DFT results

- monoclinic AgMo3O6(PO4)2 (P2_1/m, no. 11): r2SCAN+U maximum phonon frequency 1204 cm⁻¹, ω_LO,max at Γ 1204 cm⁻¹, mean vibrational frequency 447 cm⁻¹, Debye temperature from the mean lattice vibrational frequency 857 K, width of the widest forbidden frequency range between phonon bands 133 cm⁻¹, zero-point energy 83.0 meV/atom
- orthorhombic CaGa4O7 (Pmn2_1, no. 31): DFT-r2SCAN maximum phonon frequency 803 cm⁻¹, ω_LO,max at Γ 803 cm⁻¹, mean vibrational frequency 368 cm⁻¹, Debye temperature from the mean lattice vibrational frequency 705 K, width of the widest forbidden frequency range between phonon bands 86 cm⁻¹, zero-point energy 68.4 meV/atom
- tetragonal Sr2Ca2Sb2O (I4/mmm, no. 139): r2SCAN+rVV10 maximum phonon frequency 389 cm⁻¹, ω_LO,max at Γ 350 cm⁻¹, mean vibrational frequency 157 cm⁻¹, Debye temperature from the mean lattice vibrational frequency 301 K, width of the widest forbidden frequency range between phonon bands 0 cm⁻¹, zero-point energy 29.2 meV/atom
- cubic Gd2O3 (Ia-3, no. 206): DFT-r2SCAN maximum phonon frequency 580 cm⁻¹, ω_LO,max at Γ 569 cm⁻¹, mean vibrational frequency 287 cm⁻¹, Debye temperature from the mean lattice vibrational frequency 550 K, width of the widest forbidden frequency range between phonon bands 40 cm⁻¹, zero-point energy 53.3 meV/atom; vs measured: Gd2O3 (C2/m): Debye temperature = 362 K (polycrystal, from elastic constants, sonic resonance)
- monoclinic SrMnSi2O6 (C2/c, no. 15): r2SCAN+U maximum phonon frequency 1137 cm⁻¹, ω_LO,max at Γ 1112 cm⁻¹, mean vibrational frequency 444 cm⁻¹, Debye temperature from the mean lattice vibrational frequency 851 K, width of the widest forbidden frequency range between phonon bands 149 cm⁻¹, zero-point energy 82.5 meV/atom
- BaSrF4 (I41/amd): DFT-r2SCAN maximum phonon frequency 363 cm⁻¹, ω_LO,max at Γ 363 cm⁻¹, mean vibrational frequency 197 cm⁻¹, Debye temperature from the mean lattice vibrational frequency 378 K, width of the widest forbidden frequency range between phonon bands 18 cm⁻¹, zero-point energy 36.7 meV/atom
- Ba2Bi3 (Immm): r2SCAN+rVV10 maximum phonon frequency 110 cm⁻¹, mean vibrational frequency 65 cm⁻¹, Debye temperature from the mean lattice vibrational frequency 126 K, width of the widest forbidden frequency range between phonon bands 0 cm⁻¹, zero-point energy 12.2 meV/atom, specific heat at constant volume at 298 K 0.137 kJ/(kg K)
- cubic Ru2ZrSi (Fm-3m, no. 225): DFT-r2SCAN maximum phonon frequency 374 cm⁻¹, ω_LO,max at Γ 313 cm⁻¹, mean vibrational frequency 213 cm⁻¹, Debye temperature from the mean lattice vibrational frequency 408 K, width of the widest forbidden frequency range between phonon bands 0 cm⁻¹, zero-point energy 39.6 meV/atom